Calculated properties

HSE06 hybrid DFT gives InGaSc2N4 (space group P3m1) a calculated smallest direct gap of 2.326 eV. DFT-LDA predicts that wurtzite BP (space group P63mc) has a calculated smallest direct gap of 2.730 eV. Experimentally, BP (F-43m) has a smallest direct gap of 4.25 eV (film, photo- and electroreflectance). WC gives GaSc2YN4 (space group R-3m) a calculated smallest direct gap of 1.395 eV. HSEsol gives a freestanding sheet of MoWS4 a calculated smallest direct gap of 2.233 eV. HSEsol gives CdCaBr4 (space group C2/m) (cell parameters taken from CaCdCl4) a calculated smallest direct gap of 4.155 eV. DFT-LDA predicts that h-boron nitride (biaxial ε∥ = -1%, (0001) plane) has a calculated smallest direct gap of 3.477 eV. In the lab, BN (hexagonal (h-BN), P63/mmc) shows a smallest direct gap of 6.4 eV (film, 300 K, photocurrent spectroscopy). PBE+D3(BJ) gives silicon(IV) selenide (SiSe2) (space group Ibam) (ε = -3.6% along [001], all other strain components zero) a calculated smallest direct gap of 1.592 eV. HSEsol gives Sn3TiO8 (space group Immm) (uniaxially strained by -3% along [100]) a calculated smallest direct gap of 3.494 eV.